DFT results

| Crystal | Space group | Case | measured | Functional | Remark | Result |
|---|---|---|---|---|---|---|
| Cu3Ni | P4/mmm, #123 | Mn at the Cu position (MnCu) (next to 8 Cu and 4 Ni), 1 in 24 | - | r²SCAN | - | unit-cell edge length a 2.524 angstrom; cell parameter along the c axis 7.048 angstrom; average distance from the dopant site to its 12 nearest neighbors 2.536 angstrom; atomic volume change ΔΩ/Ω_0 0.843 % |
| Cr5MnRh6 | Cmmm, #65 | Fe at the Cr position (FeCr) (site 3 of 3), 1 in 15 | - | PBEsol | not the ground state; doubtful | unit-cell edge length a 3.726 angstrom; lattice parameter b 11.25 angstrom; cell parameter along the c axis 7.221 angstrom; average distance from the dopant site to its 12 nearest neighbors 2.624 angstrom; atomic volume change ΔΩ/Ω_0 -0.206 % |
| UCuP2 | I4/mmm | As substituting for P (4-fold site), 12.5% As | - | PBEsol | - | unit-cell edge length a 3.752 angstrom; cell parameter along the c axis 18.20 angstrom; average distance from the dopant site to its 4 nearest neighbors 2.463 angstrom; atomic volume change ΔΩ/Ω_0 1.658 % |
| Br6PbRb4 | R-3c, #167 | - | a = 13.329, c = 16.478 Å (diffraction) | HSE06 | - | unit-cell edge length a 13.53 angstrom; cell parameter along the c axis 16.68 angstrom |
| Ca3O4Sr | Pm-3m, #221 | Bi at the Sr position (BiSr), 1 in 4 | - | r²SCAN | - | unit-cell edge length a 4.890 angstrom; average distance from the dopant site to its 6 nearest neighbors 2.392 angstrom; atomic volume change ΔΩ/Ω_0 -0.675 % |
| Ir2MoTi3 | Cmmm, #65 | - | - | r²SCAN | - | unit-cell edge length a 4.401 angstrom; lattice parameter b 13.16 angstrom; cell parameter along the c axis 3.110 angstrom; volumetric mass density 11.50 g cm⁻³; nearest-neighbor distance averaged over all atoms 2.674 angstrom; minimum nearest-neighbour distance 2.653 angstrom |
| RhV | Cmmm, #65 | - | - | r²SCAN | - | unit-cell edge length a 5.730 angstrom; lattice parameter b 6.692 angstrom; cell parameter along the c axis 2.792 angstrom; volumetric mass density 9.546 g cm⁻³; nearest-neighbor distance averaged over all atoms 2.480 angstrom; minimum nearest-neighbour distance 2.330 angstrom |
| AlInSb2 | R3m, #160 | Cd at the Al position (CdAl), under -1% of biaxial strain in the (0001) plane ({111} on the underlying cubic axes), 14.3% Cd | - | PBEsol | - | unit-cell edge length a 4.440 angstrom; cell parameter along the c axis 22.20 angstrom; average distance from the dopant site to its 4 nearest neighbors 2.770 angstrom; atomic volume change ΔΩ/Ω_0 0.489 % |
| AuMg6Zn | I4/mmm, #139 | - | - | r²SCAN | - | unit-cell edge length a 4.594 angstrom; cell parameter along the c axis 15.04 angstrom; volumetric mass density 4.271 g cm⁻³; nearest-neighbor distance averaged over all atoms 2.888 angstrom; minimum nearest-neighbour distance 2.804 angstrom |
| InK3P2 | Ibam, #72 | Ga at the In position (GaIn), 8.33% Ga | - | HSE06 | - | unit-cell edge length a 7.719 angstrom; lattice parameter b 14.45 angstrom; cell parameter along the c axis 6.800 angstrom; average distance from the dopant site to its 4 nearest neighbors 2.487 angstrom; atomic volume change ΔΩ/Ω_0 -0.566 % |
| AlS8V4 | F-43m, #216 | O at the S position (O_S) (3-fold site), 12.5% O | - | r²SCAN | doubtful: the cells may be in different spin or electronic states, so their differences needn't come from the stated change | unit-cell edge length a 9.654 angstrom; average distance from the dopant site to its 3 nearest neighbors 1.937 angstrom; atomic volume change ΔΩ/Ω_0 0.636 % |
| InAl3PAs3 | Pmm2 | Mg substituting for Al (site 3 of 3), 1 in 12 | - | r²SCAN | - | unit-cell edge length a 4.050 angstrom; lattice parameter b 4.062 angstrom; cell parameter along the c axis 11.55 angstrom; average distance from the dopant site to its 4 nearest neighbors 2.540 angstrom; atomic volume change ΔΩ/Ω_0 1.030 % |
| HgNa2Se2 | I4/mmm, #139 | Cd at the Na position (CdNa), 1 in 10 | - | r²SCAN | - | unit-cell edge length a 4.187 angstrom; cell parameter along the c axis 16.58 angstrom; average distance from the dopant site to its 5 nearest neighbors 2.838 angstrom; atomic volume change ΔΩ/Ω_0 -0.922 % |
| BiF5Ni | C2/c, #15 | O at the F position (OF) (site 1 of 3), 1 in 20 | - | HSE06 | not the ground state | unit-cell edge length a 9.171 angstrom; lattice parameter b 6.680 angstrom; cell parameter along the c axis 7.703 angstrom; average distance from the dopant site to its 2 nearest neighbors 1.920 angstrom; atomic volume change ΔΩ/Ω_0 -0.250 % |
| B3Pd7 | P6_3mc, #186 | C at the B position (CB), 1 in 12 | - | r²SCAN | - | unit-cell edge length a 7.635 angstrom; cell parameter along the c axis 4.879 angstrom; average distance from the dopant site to its 6 nearest neighbors 2.160 angstrom; atomic volume change ΔΩ/Ω_0 0.068 % |
| Ba3MgO | Pm-3m, #221 | - | - | r²SCAN | - | unit-cell edge length a 5.590 angstrom |
| Al2Te6Zn3 | R3, #146 | - | - | r²SCAN | - | unit-cell edge length a 7.425 angstrom; cell parameter along the c axis 21.00 angstrom |
| La2PtAu3Al4 | P-4m2 | - | - | r²SCAN | - | unit-cell edge length a 4.435 angstrom; cell parameter along the c axis 10.41 angstrom |
| NbMoS2Se2 | - | sheet | - | r²SCAN | - | unit-cell edge length a 3.349 angstrom; lattice parameter b 5.804 angstrom; distance between the outermost atomic planes 3.212 angstrom |
| CdCs2S2 | Ibam, #72 | Zn at the Cd position (ZnCd), 1 in 6 | - | HSE06 | - | unit-cell edge length a 7.451 angstrom; lattice parameter b 13.95 angstrom; cell parameter along the c axis 6.741 angstrom; average distance from the dopant site to its 4 nearest neighbors 2.425 angstrom; atomic volume change ΔΩ/Ω_0 -1.286 % |
| FeGa2Pt9 | P4/mmm, #123 | In at the Ga position (InGa), 1 in 8 | - | r²SCAN | not the ground state | unit-cell edge length a 3.911 angstrom; cell parameter along the c axis 11.74 angstrom; average distance from the dopant site to its 12 nearest neighbors 2.820 angstrom; atomic volume change ΔΩ/Ω_0 0.710 % |
| Pt7Cu | Fm-3m | Sb substituting for Pt (next to 2 Cu and 10 Pt), 1 in 28 | - | r²SCAN | - | unit-cell edge length a 7.832 angstrom; average distance from the dopant site to its 12 nearest neighbors 2.783 angstrom; atomic volume change ΔΩ/Ω_0 1.018 % |
| Mo2VSe2Te4 | P3m1 | - | - | r²SCAN+rVV10 | - | unit-cell edge length a 3.480 angstrom; cell parameter along the c axis 21.19 angstrom |
| BaSrMgIn | F-43m | Ag substituting for Mg, 1 in 8 | - | r²SCAN | - | unit-cell edge length a 8.376 angstrom; average distance from the dopant site to its 8 nearest neighbors 3.513 angstrom; atomic volume change ΔΩ/Ω_0 -1.088 % |
| In5N4P | Cm, #8 | O at the N position (ON) (site 4 of 4), 1 in 12 | - | r²SCAN | - | unit-cell edge length a 6.331 angstrom; lattice parameter b 3.655 angstrom; cell parameter along the c axis 15.25 angstrom; average distance from the dopant site to its 4 nearest neighbors 2.264 angstrom; atomic volume change ΔΩ/Ω_0 0.756 % |
| Cd3SSeTe | Imm2, #44 | - | - | r²SCAN | - | unit-cell edge length a 4.397 angstrom; lattice parameter b 4.398 angstrom; cell parameter along the c axis 18.41 angstrom; volumetric mass density 5.373 g cm⁻³; nearest-neighbor distance averaged over all atoms 2.647 angstrom; minimum nearest-neighbour distance 2.580 angstrom |
| Fe7Ga3 | P-1, #2 | Sn at the Ga position (SnGa) (next to 12 Fe), 1 in 9 | - | PBEsol | - | unit-cell edge length a 3.654 angstrom; lattice parameter b 5.131 angstrom; cell parameter along the c axis 6.800 angstrom; average distance from the dopant site to its 12 nearest neighbors 2.619 angstrom; atomic volume change ΔΩ/Ω_0 1.802 % |
| Nb5Se4 | I4/m | Gd substituting for Nb (12-fold site), 1 in 15 | - | PBEsol | - | unit-cell edge length a 9.929 angstrom; cell parameter along the c axis 3.411 angstrom; average distance from the dopant site to its 12 nearest neighbors 2.927 angstrom; atomic volume change ΔΩ/Ω_0 1.698 % |
| AgCl6Cs2Ir | Fm-3m, #225 | - | - | PBEsol | - | unit-cell edge length a 10.05 angstrom |
| NbRu3Co2Al4 | P4mm | - | - | r²SCAN | - | unit-cell edge length a 3.007 angstrom; cell parameter along the c axis 14.58 angstrom |
| Pd2Se3SnTe3 | Cm, #8 | - | - | PBEsol | - | unit-cell edge length a 12.29 angstrom; lattice parameter b 3.982 angstrom; cell parameter along the c axis 8.587 angstrom |
| In6Pd2Rh | P-3m1, #164 | - | - | r²SCAN | - | unit-cell edge length a 4.541 angstrom; cell parameter along the c axis 10.85 angstrom; volumetric mass density 8.610 g cm⁻³; nearest-neighbor distance averaged over all atoms 2.735 angstrom; minimum nearest-neighbour distance 2.699 angstrom |